Simulation summary

crystal  space group  case  functional  computed electronic band gap [eV]  measured
trigonal CoCuW₂P₄  P3̄m1  -  hybrid DFT (HSE06)  0.00  -
half-Heusler TiPtGe  -  uniaxial strain ε = +1% along [111]  revPBE0  2.27  -
orthorhombic YHfZr₂  Cmmm  -  WC  0.00  -
cubic HgNi  Pm3̄m  -  vdW-DF2  0.00  -
rhombohedral Al₂B₃N₅  R3m  under biaxial strain of -0.75% in the (0001) plane  r2SCAN+D3(BJ)  3.26  -
trigonal SnPbGe₂Te₆  P312  -  r2SCAN+rVV10  0.00  -
tetragonal ordered Mg₀.₅Hg₀.₅Se  P4̄m2  -  hybrid DFT (HSE06)  1.49  -
cubic barium fluosilicate (BaSiF₆)  Fm3̄m  under biaxial strain of +3% in the (001) plane  hybrid DFT (HSE06)  8.75  -
rhombohedral W₂GaC  R3m  under biaxial strain of +2.4% in the (0001) plane  rMS-RPBEl  0.00  -
V4CoAg  P4/mmm  -  hybrid DFT (HSE06)  0.00  -
YAgSe2  C2/m  -  HSE12  2.95  -
Hg2InAlF4  P1  -  hybrid DFT (HSE06)  0.45  -
trigonal ZrHf₃Al₂C₂  P3m1  cell parameters taken from ZrNb₃Al₂C₂  HISS  0.00  -
cubic SnRuGe  F4̄3m  -  HISS  0.00  -
monoclinic ordered Ga₀.₂₅Al₀.₇₅N  Pm  -  DFT-LDA  3.72  Ga0.25Al0.75N (alloy, P63mc): band gap = 5.2 eV (film, doped, 295 K, photoluminescence)
SrC2  P42/mnm  -  hybrid DFT (HSE06)  3.23  -